Computed values

BLYP predicts that TiNiSn in F-43m (on the lattice of ZrNiSn) has a net magnetic moment μ of 0.00 μB/atom.

LDA predicts that SnB2O3F2 in P31m has a θ_D from the mean sound velocity of 578.4 K.

HSE06 predicts that WMn2InB4 in Pmmm, orthorhombic (remark: doubtful: it includes the strain energy of another functional's geometry) has a formation energy per atom of 0.03 eV per atom.

WC gives SrFeAlSe4 in P4/nbm (at 1 GPa) a volume per atom of 24.9 Å³/atom.

OFR2 predicts that Hf3Zr3PdSb2 in P-62m has a density of states within about 0.2 eV of the Fermi energy of 0.617 states/eV per atom.

BLYP gives Ba2LaTaO6 in R-3, rhombohedral a volume per atom of 17.1 Å³/atom.

SCAN gives SnMo2S3Se3 in P3m1, trigonal a density of states within about 0.2 eV of the Fermi energy of 0.137 states/eV per atom.

optPBE-vdW predicts that Be2Zn3SSe4 in I-4m2, tetragonal has a hole effective mass (harmonic mean over directions) of 0.356 m_0, a G_VRH of 34.10 GPa, an E_VRH of 87.04 GPa, a c11 of 116.0 GPa and a c12 of 27.24 GPa.

HSE06 gives LaCoPtSi2 in P4/nmm, tetragonal a volume per atom of 17.1 Å³/atom.

SOGGA predicts that InGa5P2Sb4 in P3m1 (-0.75% biaxial strain in the (0001) plane) has an E_strain of 1.298 meV/atom and an average in-plane stress (σ_xx + σ_yy)/2 (tensile > 0) of -0.970 GPa.

r2SCAN predicts that Mg4CdHgBe2Se8 in Pm has a volume per atom of 24.6 Å³/atom.

PBEsol+SOC gives CoAg in P21/m, monoclinic a theoretical band gap of 0.00 eV.

HSE06 predicts that ordered Cd0.2Hg0.6Mg0.2Se in C222, orthorhombic has a density of 6.546 g/cm^3, an average nearest-neighbor distance of 2.626 angstrom, an a-axis lattice constant of 6.135 angstrom, a unit cell dimension b of 30.56 angstrom and a c lattice constant of 6.133 angstrom.

MS-PBEl gives In4NAs2Sb in R3m, rhombohedral (remark: doubtful: it includes the strain energy of another functional's geometry) a formation energy per atom of 0.10 eV per atom.

HSE06 predicts that Cu3TaS3Te in R3m, rhombohedral has a theoretical smallest valence-to-conduction band gap at the same k-point of 3.156 eV.

HSE06 predicts that Ba2Mg2Sb3 in C2/m, monoclinic has a theoretical band gap of 0.75 eV.

r2SCAN gives NaAgBaCoV2O8 in P3m1 a net magnetic moment μ of 0.21 μB/atom.

PBEsol predicts that ZrRuSi in P-62m, hexagonal has a refractive index n (λ = 193 nm) of 1.973 and an extinction coefficient at 193 nm of 1.846.

PBEsol gives scheelite-type CaMoO4 in I41/a (+1% biaxial strain in the (001) plane) a volume per atom of 12.9 Å³/atom. Experiment gives unstrained CaMoO4 (I41/a) a volume of 12.98 Å³/atom (diffraction).

HSE06 predicts that KTlO in C2/m (-0.8% uniaxial strain along [100]) has an a-axis lattice constant of 12.95 angstrom, a unit cell dimension b of 3.646 angstrom, a c lattice constant of 6.326 angstrom, a density of 6.025 g/cm^3, an average nearest-neighbor distance of 2.448 angstrom and a minimum first-shell distance around O of 2.327 angstrom. In the lab, KTlO (C2/m) shows a = 12.91, b = 3.625, c = 6.283 Å (on the paper's own axes).

rev-vdW-DF2 gives ordered Sn0.625Ge0.375O in P4mm, tetragonal (+1.2% equibiaxial strain in (001)) a volume per atom of 16.8 Å³/atom.

MACE-MPA-0 (machine-learned potential) gives Sr2SiCN4 in C2/m a formation energy per atom of -0.67 eV per atom.

r2SCAN+D3(BJ) gives C14H4Se12 in P-1, triclinic (in the C14H4S12 lattice) an average nearest-neighbor distance of 1.484 angstrom and a Se-site bond length averaged over the 2 nearest neighbours of 1.884 angstrom.

r2SCAN predicts that a 2D sheet of ordered Hf0.25Zr0.25Ti0.5Se2 (uniaxial strain of -0.5% in the sheet plane, transverse to the shortest primitive vector) has an electron affinity χ of 5.40 eV.